compound, space group, system, lab value, functional, remark, result
K14Co8O23, Cm, -, -, r2SCAN+U, -, magnetic moment per atom 0.00 μB per atom
NaZnP, P-6m2, -, -, DFT-HSE06, -, calculated min. direct gap 1.59 eV; calculated density 3.14 g cm⁻³; decomposition energy (negative if stable) 37 meV per atom
AgRuO3, R-3c, -, -, DFT-r2SCAN, -, calculated min. direct gap 0.61 eV
RbAcCdTe3, Cmcm, -, -, DFT-r2SCAN, the crystal is unstable, −ΔE_rxn for O2 uptake 6.64 eV per molecule
InTaS3I, P2, no spin, -, r2SCAN+rVV10, -, calculated energy band gap 0.00 eV
BiSc2Se3I3, P21/m, -, -, r2SCAN+D4, -, atomic volume 33.5 Å3/atom
diiron nickel tetraoxide (NiFe2O4), R3m, -, "NiFe2O4 (inverse spinel, Fd-3m): ordered moment 4.73 μB (for Fe, octahedral B site, neutron diffraction); NiFe2O4 (spinel, Fd-3m): saturation magnetisation 0.34 T (saturation)", r2SCAN+U, -, largest atomic magnetic moment 3.96 μ_B; saturation magnetisation μ_0M_s 0.79 T; energy of the lowest non-ferromagnetic order relative to the ferromagnetic state -131 meV per magnetic atom
HP-bismuth sesquioxide, -, -, bulk modulus 32.8 GPa (equation of state from high-pressure diffraction), r2SCAN+rVV10, -, B_0 52 GPa